Q: What does DFT (r2SCAN) give for BaTlInGa$_2$ in I$\bar{4}$m2, tetragonal?
A: The atomic volume is 26.7 Å3/atom.

Task: estimate the r2SCAN+rVV10 result for MgSn$_2$F$_6$ in P3m1, trigonal.
Answer: atomic volume 14.7 Å3/atom

Task: estimate the r2SCAN+D4 result for AgC$_5$N$_6$H$_3$ in P2$_1$/c, monoclinic.
Answer: net spin moment 0.00 μB per atom

Task: estimate the DFT (r2SCAN) result for PaB$_{12}$ in Fm$\bar{3}$m, cubic.
Answer: atomic volume 8.1 Å3/atom

Task: estimate the r2SCAN+rVV10 result for Ca$_2$Cu$_2$Cl in P6$_3$/mmc, hexagonal.
Answer: ΔH$_f$ -0.87 eV per atom

Task: estimate the derived from HSE06 and from r2SCAN's bands fitted to HSE06's (with spin-orbit coupling) result for BaAgTeBr in P4/nmm (temperature: 300, bands: hse06, carriers: electrons, doping: 19).
Answer: bandgap calculated with spin–orbit coupling (SOC) 1.44 eV

Q: What does r2SCAN+rVV10 give for NaSn$_2$(AsO$_4$)$_3$ in R$\bar{3}$c, rhombohedral?
A: The atomic volume is 14.7 Å3/atom.

Q: What does DFT (r2SCAN) give for Ca$_4$Al$_4$Si$_4$H$_3$ in P3m1, trigonal?
A: The atomic volume is 18.4 Å3/atom.

Task: estimate the hybrid DFT (HSE06) result for magnesium metagermanate (MgGeO$_3$) in R3c, rhombohedral.
Answer: theoretical direct band gap 4.79 eV
When MgGeO3 (Pbca) is measured, the optical gap is 5.68 eV (polycrystal, 295 K, diffuse reflectance).

Task: estimate the DFT (r2SCAN) result for ThP$_2$ in Pnma, orthorhombic.
Answer: density ρ 7.39 g/cc, energy above the lowest-energy combination of other phases 31 meV per atom, cohesion energy 5.48 eV per atom and density of states at the Fermi energy 0.10 per eV per atom

Q: What does DFT (r2SCAN) give for TiSnO$_4$ in P2$_1$2$_1$2, orthorhombic?
A: The net spin moment is 0.00 μB per atom.

Q: What does r2SCAN+rVV10 give for KCuI$_2$ in I4/mcm, tetragonal?
A: The lowest optic-mode frequency ω$_{opt}$,min is 48 cm-1, the highest optical phonon frequency for q → 0 including the nonanalytic term is 157 cm-1 and the vibrational frequency of copper moving in phase with its own copies is 98 cm-1.

Q: What does DFT (PBEsol) give for ThRhGe$_3$ in I4mm, tetragonal?
A: The logarithmically averaged phonon energy ħω_log is 12.7 meV and the λ⟨ω²⟩ is 89 meV².

Q: What does hybrid DFT (HSE06) give for tungsten trioxide (WO$_3$) in P6mm, hexagonal?
A: The theoretical direct band gap is 4.19 eV.
Experiment gives WO3 (P21/c) a smallest direct gap of 3.5 eV (direct optical gap, photoelectrochemical).

Task: estimate the r2SCAN+D4 result for tungsten dichloride dioxide (WO$_2$Cl$_2$) in Cc, monoclinic.
Answer: density ρ 4.56 g/cc and energy above the lowest-energy combination of other phases -23 meV per atom
When WO2Cl2 (phase not stated) is measured, the density is 4.67 g/cm³.

Q: What does DFT (r2SCAN) give for NaPtB in Cmce, orthorhombic?
A: The net spin moment is 0.00 μB per atom.

Q: What does DFT (r2SCAN) give for Na$_3$Ti$_2$Si$_2$O$_8$(PO$_4$) in Cc, monoclinic?
A: The highest longitudinal piezoelectric charge constant is 7.3 pC/N, the piezoelectric coefficient e$_{33}$ along the direction of its maximum is 0.61 C/m2, the largest transverse piezoelectric stress coefficient e$_{31}$,f of a film clamped in plane is 0.58 C/m2, the highest longitudinal piezoelectric g constant is 61.6 mV m/N, the hydrostatic piezoelectric strain constant is 3.1 pC/N and the largest shear piezoelectric strain constant is 8.9 pC/N.

Q: What does Boltzmann equation in PET-OMAD, on a structure that the potential relaxed and DFT didn't give for Cs3InSb2 in Ibam (temperature: 300)?
A: The off-diagonal share of the lattice thermal conductivity at 300 K in an MLIP-based BTE calculation is 21 %, the four-phonon scattering rate normalized to the total rate for heat-carrying phonons at 300 K (BTE with MLP force constants) is 16 % and the phonon mean-free-path at a normalised accumulated thermal conductivity of 0.5 at 300 K (Peierls–Boltzmann equation, ML interatomic potential) is 8.6 nm.

Q: What does r2SCANh give for Zn$_2$Mo$_3$O$_8$ in P6$_3$mc, hexagonal?
A: The theoretical VBM–CBM gap is 2.72 eV.
In the lab, it shows a band gap of 1.55 eV (single crystal, photoelectrochemical photocurrent spectrum).

Q: What does r2SCAN+rVV10 give for Cs$_3$H(SH)$_2$ in C2, monoclinic?
A: The ΔH$_f$ is -0.78 eV per atom.

Q: What does DD-r2SCANH with spin-orbit coupling give for cesium sodium lanthanum bromide (Cs$_2$NaLaBr$_6$) in I4/m, tetragonal?
A: The theoretical VBM–CBM gap is 7.20 eV.

Q: What does r2SCAN+rVV10 give for K$_3$InP$_2$ in Ibam, orthorhombic?
A: The pressure derivative of the average refractive index (dn/dP) is -16.75 10⁻³ per GPa, the maximum stress-optic coefficient is 30.57 per TPa, the maximum acousto-optical figure of merit n⁶p²/(ρv³) for longitudinal sound waves is 26.4 10⁻¹⁵ s³/kg and the Brillouin figure (n⁷p²/ρv)_max is 98.6 10⁻⁹ m² s/kg.

Task: estimate the DFT (r2SCAN) result for Cu7Al16 in Fm-3m.
Answer: ΔH$_f$ -0.14 eV per atom

Task: estimate the r2SCAN, of the electrons alone, at long wavelengths result for PmTaO$_4$ in P2/c, monoclinic.
Answer: refr. index 2.080 and optical birefringence 0.109

Task: estimate the DFT (r2SCAN) result for LiCuAl in Pnma, orthorhombic (wavelength: 633, thickness: 10).
Answer: lowest principal plasma energy 6.46 eV, reflectivity at 633 nm 61 %, plasmonic FOM (−Re ε/Im ε) at 633 nm 0.69, L* 78, redness (a*) 6 and b* value -4

Task: estimate the DFT (r2SCAN) result for RuPS in P2$_1$/c, monoclinic.
Answer: net spin moment 0.00 μB per atom

Q: What does DFT (r2SCAN) give for rhombohedral cesium lead fluoride?
A: The electronic dielectric permittivity ε$_{el}$ (r2SCAN meta-GGA) is 2.79.

Q: What does r2SCAN+rVV10 give for SnGeTe2 in Cm?
A: The static k value is 129.5.

Q: What does PBEsol, harmonic give for Sc2PbTe in P-6m2?
A: The PBEsol frequency of the lowest zone-center optical mode (imaginary given as negative) is 87 cm-1, the PBEsol wavenumber of the highest mode at q = 0 with no LO-TO correction is 229 cm-1, the min ω$_{ph}$(q) over cell-doubling q (PBEsol, < 0 if imaginary) is 52 cm-1, the most negative imaginary-mode wavenumber calculated with the PBEsol functional (0 if none) is 0 cm-1, the PBEsol highest phonon frequency ω$_{max}$ is 229 cm-1 and the ⟨ω$_{ph}$⟩ from PBEsol is 135 cm-1.

Q: What does r2SCAN, from the Fermi surface give for NiAs-type RhBi?
A: The direction-averaged plasma frequency is 6.39 eV.

Task: estimate the HSE06+D3 result for ThBe2C2 in P-3m1.
Answer: atomic volume 11.5 Å3/atom

Q: What does r2SCAN+rVV10 give for CsSnS3 in P-1?
A: The static k value is 8.6.